Calculations on B2 RuGa [Pm-3m] with BLYP yield a site-resolved spin magnetic moment of Ru of 0.00 μB.
As measured, Cu2MnIn (Fm-3m) has a volume of 15.02 Å³/atom (diffraction). Calculations on full-Heusler Cu2MnIn with LAK yield a V/N of 15.7 Å^3/atom.
Measurements on NbO2 (I41/a) find a longitudinal speed of sound of 7.832 km/s (tetragonal, 296 K, Hill average from single-crystal constants, ultrasonic pulse), a transverse speed of sound of 4.041 km/s (tetragonal, 296 K, Hill average from single-crystal constants, ultrasonic pulse) and a Debye temperature of 591 K (single crystal, 295 K, from elastic constants, ultrasonic pulse transit times). With PBE+D3, we obtain for alpha-NbO2 a longitudinal elastic wave velocity of 7.52 km/s, a transverse sound velocity of 3.75 km/s and a Θ_D of 548 K.
As measured, TmAs (Fm-3m) has a = 5.711 Å (diffraction). Calculations on NaCl-type TmAs with HSEsol yield an a-axis length of 5.665 angstrom.